Computed values

rhombohedral lanthanum lutetium oxide [No. 148]
functional: r2SCANh
calculated band gap: 5.19 eV
measured: LaLuO3 (Pnma): optical gap 5.6 eV (at an unstated temperature, on a single crystal)

trigonal ZrSeS [No. 164]
functional: r2SCAN+rVV10
density: 4.62 g/cm³
energy above competing phases: 0 meV/atom
cohesive energy: 5.60 eV/atom